DFT results

Y6InBiC2 [Fm-3m] by HSE06 => volume 24 Å³/atom
Fe6Sn3SiGe2 [Immm] by PBEsol => volume 13 Å³/atom
rhombohedral B2PN [R3m] by AM05 => volume 9 Å³/atom
RaAuSeF [P4/nmm], -1.5% biaxial strain in the (110) plane by r2SCAN => volume 23 Å³/atom
orthorhombic Pb3CdSeTe3 [Amm2] by PBEsol => volume 32 Å³/atom
trigonal calcium magnesium vanadium iodide CaMgVI6 [P312], biaxial ε_∥ = +2%, (0001) plane by rVV10 => volume 37 Å³/atom
monoclinic tantalum vanadium nitride TaV2N [C2/m] by r²SCAN+SOC => volume 12 Å³/atom
monoclinic barium calcium tin telluride Ba2CaSnTe4 [P2/m] by SevenNet-l3i5 (machine-learned potential) => volume 39 Å³/atom
monoclinic magnesium zinc lead bromide MgZnPb2Br8 [C2/m], uniaxial [010] strain of -3% by HSE06+D3(BJ) => volume 29 Å³/atom
monoclinic In6P3SbAs2 [C2/m] by GAM => volume 25 Å³/atom
hexagonal zirconium silicide Zr3Si5 [P-62m] by LDA => volume 16 Å³/atom
orthorhombic ordered Sn0.5Si0.5O2 [P2221] by MACE-MPA-0 (machine-learned potential) => volume 19 Å³/atom
C49 TiSi2, biaxial ε_∥ = +1%, (100) plane by AM05 => volume 14 Å³/atom; vs observed: unstrained TiSi2 (Fddd): volume 14.14 Å³/atom (diffraction)
hexagonal calcium palladium oxide CaPdO3 [P63mc] by MS1 => volume 14 Å³/atom
orthorhombic Mg2Hg2STe3 [Pmm2] by rVV10+SOC => volume 33 Å³/atom
Ga2AlTe3 [C2/m], -1.2% uniaxial strain along [010] by rVV10 => volume 31 Å³/atom